Computed values

As measured, SiO2 (rutile (stishovite), P42/mnm) has a highest zone-centre phonon of 967 cm⁻¹ (Raman scattering). PBE gives high quartz (silicon(IV) oxide) (remark: without LO-TO splitting) a top zone-centre optical mode of 1163 cm-1.
PBE gives WMoN2 (P-3m1) (remark: without LO-TO splitting) a top zone-centre optical mode of 598 cm-1.
SevenNet-l3i5 (machine-learned potential) predicts that PtAuCd<sub>2</sub>Ge<sub>2</sub> (R-3m) (remark: without LO-TO splitting) has a top zone-centre optical mode of 137 cm-1.
PBEsol predicts that AgRu3 (Pm-3m) (on the lattice of Ru3Rh) (remark: without LO-TO splitting) has a top zone-centre optical mode of 251 cm-1.
PBE predicts that Ba<sub>2</sub>BiNbO<sub>6</sub> (P4/mmm) (remark: without LO-TO splitting) has a top zone-centre optical mode of 674 cm-1.
PBEsol gives PbTi<sub>3</sub>O<sub>8</sub> (Cmmm) (remark: without LO-TO splitting) a top zone-centre optical mode of 757 cm-1.
r2SCAN predicts that Mg<sub>3</sub>Sb<sub>2</sub>P<sub>4</sub> (P-43m) (+1.2% biaxial strain in the (001) plane) (remark: without LO-TO splitting) has a top zone-centre optical mode of 314 cm-1.
PET-MAD-S 1.6 (machine-learned potential) gives Hg5Se2Te3 (R3m) (remark: without LO-TO splitting) a top zone-centre optical mode of 168 cm-1.
As measured, TaAs (I41md) has a highest zone-centre phonon of 260.9 cm⁻¹ (non-centrosymmetric body-centred tetragonal, single crystal, 300 K, polarized Raman scattering). rev-vdW-DF2 gives TaAs (I41md) (remark: without LO-TO splitting) a top zone-centre optical mode of 254 cm-1.
GFN1-xTB (tight binding) predicts that SnSi<sub>7</sub> (P3m1) (remark: without LO-TO splitting) has a top zone-centre optical mode of 460 cm-1.
PET-MAD-S 1.6 (machine-learned potential) predicts that zinc metagermanate (R-3) (on the lattice of ZnSnO3) (remark: without LO-TO splitting) has a top zone-centre optical mode of 613 cm-1.
PBE predicts that Cu<sub>2</sub>NF (P-4m2) (remark: without LO-TO splitting) has a top zone-centre optical mode of 633 cm-1.
PET-MAD-S 1.6 (machine-learned potential) gives LiCaGa<sub>2</sub> (F-43m) (remark: without LO-TO splitting) a top zone-centre optical mode of 292 cm-1.
EAM (force field) gives PtAg<sub>3</sub> (Pnnm) (remark: without LO-TO splitting) a top zone-centre optical mode of 204 cm-1.
PET-MAD-S 1.6 (machine-learned potential) predicts that W<sub>2</sub>MoN<sub>3</sub> (P-6m2) (-1% biaxial strain in the (0001) plane) (remark: without LO-TO splitting) has a top zone-centre optical mode of 482 cm-1.
WC gives marcasite-type FeSe2 (Pnnm) (remark: without LO-TO splitting) a top zone-centre optical mode of 325 cm-1.
When AlN (F-43m) is measured, the highest zone-centre phonon is 646 cm⁻¹ (film, infrared spectroscopic ellipsometry). MEAM (force field) gives rock salt aluminium nitride (+0.8% biaxial strain in the (111) plane) (remark: without LO-TO splitting) a top zone-centre optical mode of 431 cm-1.
When unstrained CuAlO2 (delafossite, R-3m) is measured, the highest zone-centre phonon is 767 cm⁻¹ (powder, Raman spectroscopy). PBE predicts that 2H-copper aluminum dioxide (P6<sub>3</sub>/mmc) (-1.2% biaxial strain in the (0001) plane) (remark: without LO-TO splitting) has a top zone-centre optical mode of 827 cm-1.
SevenNet-l3i5 (machine-learned potential) predicts that Mn<sub>2</sub>CdZnO<sub>4</sub> (P4/mmm) (remark: not the ground state; without LO-TO splitting) has a top zone-centre optical mode of 466 cm-1.
MACE-MPA-0 (machine-learned potential) gives GePb<sub>2</sub>O<sub>6</sub> (C222) (remark: without LO-TO splitting) a top zone-centre optical mode of 730 cm-1.
PET-OMat-S (machine-learned potential) gives RuV<sub>4</sub>TaO<sub>12</sub> (Cmmm) (remark: without LO-TO splitting) a top zone-centre optical mode of 832 cm-1.
PET-OMAD-S (machine-learned potential) gives Ge<sub>2</sub>SSe (Pmm2) (remark: without LO-TO splitting) a top zone-centre optical mode of 204 cm-1.
MACE-MPA-0 (machine-learned potential) predicts that a sheet of TaPBr (remark: without LO-TO splitting) has a top zone-centre optical mode of 317 cm-1.
GFN1-xTB (tight binding) predicts that InGaN<sub>2</sub> (P3m1) (-1.5% uniaxial strain along [11-20]) (remark: without LO-TO splitting) has a top zone-centre optical mode of 468 cm-1.